When a (11$\bar{2}$0) slab of SrMgSeTe [R3m] (4.3 Å slab) is calculated with PBE, the ionization potential (IP) is 4.7 eV. We ran LDA on a (0001) slab of corundum-type indium(III) oxide (9.8 Å slab) and found that its electron affinity is 5.7 eV. As measured, In2O3 (Ia-3) has an electron affinity of 4.5 eV. We ran LDA on a (110) slab of zinc-blende gallium antimonide (8.6 Å slab) and found that its electron affinity is 4.1 eV. Experiment gives it an electron affinity of 4.06 eV (single crystal, (110) face, photoelectric threshold minus gap). We ran PBE0@PBE on a (100) slab of orthorhombic magnesium silicon nitride (13.3 Å slab) and found that its calculated lowest direct bandgap is 4.312 eV. Experiment gives MgSiN2 (Pna21) a smallest direct gap of 6.35 eV (film, optical transmittance). When a (10$\bar{1}$0) slab of AlGa$_2$N$_3$ [P$\bar{3}$m1] (7.7 Å slab) is calculated with WC, the calculated band-gap energy is 0.0 eV. In the lab, AlGa2N3 (alloy, P63mc) shows a band gap of 4.09 eV (film, photoluminescence peak). We ran PBE on the (010) surface of GeSi3C3Sn [Cm] (3.4 Å film) (remark: doubtful: it includes the strain energy of another functional's geometry) and found that its specific surface energy is 1.3 J m⁻². We ran GFN1-xTB (tight binding) on HfTi$_5$N$_6$ [P2/m] and found that its isotropic shear modulus μ (Hill approximation) is 108.6 GPa, its VRH-averaged elastic modulus E is 280.1 GPa and its ν (Hill average) is 0.290. We ran PBEsol on a (110) slab of TaIrSi$_2$ [Pmn2$_1$] (10.0 Å slab) and found that its WF is 4.7 eV. We ran r2SCAN on a (010) slab of InGaAlP$_3$ [Imm2] (9.9 Å slab) and found that its calculated band-gap energy is 1.3 eV. When the neutral gallium vacancy (site 2 of 2) in defect chalcopyrite zinc gallium telluride [I$\bar{4}$] (35-atom supercell, elemental reference states) is calculated with PBE, the formation enthalpy is 2.1 eV. When a (110) slab of Co$_2$Cu [I4/mmm] (9.0 Å slab) is calculated with PBE, the calculated band-gap energy is 0.0 eV. When a (100) slab of CoPtGeSi [Pmn2$_1$] (8.7 Å slab) is calculated with r2SCAN, the mean nearest-neighbour distance is 2.313 Å, the film thickness t from the outermost nuclear positions is 7.108 Å and the shortest interatomic distance is 2.220 Å. When In2GaAl3N6 [P31m] is calculated with PET-OMAD-S (machine-learned potential), the formation enthalpy is -0.8 eV per atom. We ran PBE on a (11$\bar{2}$0) slab of Si$_3$Ge$_2$Sn [P3m1] (H-passivated thin film, t = 8.1 Å) and found that its surface energy referenced to the bulk and molecular H$_2$ is 0.139 J m⁻². When a sheet of AlInGa4Se6 is calculated with LAK (remark: doubtful: it includes the strain energy of another functional's geometry), the mixing energy relative to isostructural AlGa$_5$Se$_6$ and AlIn$_5$Se$_6$ sheets is 5.552 meV/atom. We ran MACE-MPA-0 (machine-learned potential) on B20 NiSi [P213] and found that its formation enthalpy is -0.5 eV per atom. Experimentally, NiSi (Pnma) has a formation enthalpy of -85.9 kJ/mol. When zirconium replacing niobium in TiTaNbC$_3$ [P3m1] (1 out of 4) is calculated with PBE, the a-axis length is 3.151 Å, the lattice constant c is 7.700 Å, the average of the 6 shortest interatomic distances from the doping site is 2.277 Å and the relative change in mean atomic volume is 1.188 %. We ran PBE on a (11$\bar{2}$0) slab of SrGa$_2$H$_2$ [P$\bar{3}$m1] (4.4 Å slab) and found that its specific surface energy is 0.8 J m⁻². We ran PBEsol on a (11$\bar{2}$0) slab of Ga$_2$Al$_3$As$_4$Sb [R3m] (4.1 Å slab) and found that its ionization potential (IP) is 5.4 eV. We ran PBE on the (11-20) surface of ZrMoN2 [P-6m2] (5.5 Å film) and found that its mean nearest-neighbour distance is 2.096 Å, its film thickness t from the outermost nuclear positions is 4.324 Å and its shortest interatomic distance is 2.022 Å. We ran r2SCAN on a (001) slab of monoclinic cupric fluoride [P2$_1$/c] (4.7 Å slab) and found that its electronic density of states near the Fermi level (within about 0.2 eV) is 0.908 states/eV per atom. We ran PBE0@PBE on the (10-11) surface of Rb2CO3 [P63/mcm] (6.1 Å film) and found that its calculated band-gap energy is 4.5 eV. When a (100) slab of GaBP$_2$ [P$\bar{4}$m2] (5.3 Å slab) is calculated with r2SCAN+rVV10 (remark: doubtful: it includes the strain energy of another functional's geometry), the specific surface energy is 1.3 J m⁻². We ran PBE on a (100) slab of NbWO$_4$ [P$\bar{4}$2$_1$m] (9.9 Å slab) (remark: doubtful: it includes the strain energy of another functional's geometry) and found that its specific surface energy is 1.1 J m⁻².